At the r²SCAN level, W4MnSi2 [Cmmm, No. 65] shows a volume of 14 Å3/atom.
According to r²SCAN, Al2Hf3N5 [P3m1, No. 156] has a volume of 13 Å3/atom.
According to r²SCAN, MoCo [P4/mmm] has a volume of 13 Å3/atom.
According to r²SCAN+rVV10, Bi2Cu2O5 [R-3m, No. 166] has a volume of 14 Å3/atom.
According to r²SCAN, CaAlSbO4 [Pnma, No. 62] has a volume of 14 Å3/atom.
According to r²SCAN, ZnNbN [Pmm2, No. 25] has a volume of 12 Å3/atom.
At the r²SCAN+rVV10 level, CuGa2RhS5 [Cmcm, No. 63] shows a volume of 19 Å3/atom.
At the r²SCAN level, FeCoPt2 [I4/mmm, No. 139] shows a volume of 14 Å3/atom.
At the GGA-PBEsol level, Nb4VN6 [P-6c2, No. 188] shows a volume of 11 Å3/atom.
According to r²SCAN, LaF [P-3m1, No. 164] has a volume of 25 Å3/atom.
According to HSE, RbTlI4 [Pnna, No. 52] has a volume of 51 Å3/atom.
According to r²SCAN+rVV10, MgZr2SnO6 [Ibca, No. 73] has a volume of 13 Å3/atom.
Experimentally, CuSe2 (Pnnm) has a volume of 19.43 Å³/atom (diffraction). At the r²SCAN+rVV10 level, CuSe2 [R-3m, No. 166] (without spin polarization) shows a volume of 20 Å3/atom.
At the r²SCAN level, GeSi2O2 [P1, No. 1] shows a volume of 17 Å3/atom.
According to r²SCAN+U, K2Fe2O3 [P2_1/c, No. 14] has a volume of 15 Å3/atom.
At the r²SCAN level, ZnBe2N2 [R3m, No. 160] shows a volume of 8 Å3/atom.
According to r²SCAN+rVV10, ZnPtS2 [P-3m1, No. 164] has a volume of 19 Å3/atom.
At the r²SCAN level, MgSnP2 [Pbam, No. 55] shows a volume of 25 Å3/atom.
According to r²SCAN, V4Mn2C3 [P4/mmm, No. 123] has a volume of 10 Å3/atom.
According to r²SCAN+U+rVV10, CrSnSeO4 [P1, No. 1] has a volume of 13 Å3/atom.
At the r²SCAN level, LiCuMnSe2 [P3m1, No. 156] shows a volume of 19 Å3/atom.
At the r²SCAN level, Ca3LaGaSb4 [P2_1/m, No. 11] shows a volume of 31 Å3/atom.
At the r²SCAN level, YRuVO6 [P-1, No. 2] shows a volume of 12 Å3/atom.
According to r²SCAN+rVV10, RhNbF8 [C2/m] has a volume of 12 Å3/atom.